1. chalcopyrite magnesium silicon arsenide, -1.5% isotropic strain within the (100) plane: r2SCAN meta-GGA atomic volume 23 A^3/atom
2. Sc4SbTe3 (Cmmm): MACE-MPA-0 (machine-learned potential) atomic volume 26 A^3/atom
3. Na3TeF (Pm-3m): revTPSS atomic volume 21 A^3/atom
4. HfTaSeTe3 (Pm), -2% biaxial strain in the (001) plane: r2SCAN+rVV10 atomic volume 27 A^3/atom
5. In2B2Al3Sb7 (R3m): PET-OMat-S (machine-learned potential) atomic volume 28 A^3/atom
6. IrCo4 (C2/m), -1.6% uniaxial strain along [100]: PET-OMat-S (machine-learned potential) atomic volume 12 A^3/atom
7. W5Ni (Cmmm): HSE06 hybrid DFT atomic volume 15 A^3/atom
8. ZrNiCuSi2 (I-4m2): SevenNet-0 (machine-learned potential) atomic volume 14 A^3/atom
9. Nb2SnReSe8 (Cm), ε_[010] = +1.5%, uniaxial: rev-vdW-DF2 atomic volume 23 A^3/atom
10. CdZn3SeTe3 (Amm2): PET-OMat-S (machine-learned potential) atomic volume 30 A^3/atom
11. Lu2Si2O7 (C2/m), at 3 GPa: PET-OMAD-S (machine-learned potential) atomic volume 12 A^3/atom; vs lab value: Lu2Si2O7 (C2/m) at ambient pressure: volume 12.51 Å³/atom (293 K, diffraction)
12. Pb2ZnO2Cl2 (C2/m), +3% isotropic strain within the (001) plane: r2SCAN+rVV10 atomic volume 20 A^3/atom
13. LuSbO4 (I41/amd): DFT (PBEsol) atomic volume 14 A^3/atom
14. SrPdAs (P-6m2): PET-MAD-S 1.6 (machine-learned potential) atomic volume 24 A^3/atom
15. NaCl-type cupric oxide: SevenNet-l3i5 (machine-learned potential) atomic volume 10 A^3/atom; vs lab value: CuO (C2/c): volume 10.13 Å³/atom (diffraction)
16. WNi5Al4 (P4/mmm): HSE06 hybrid DFT atomic volume 12 A^3/atom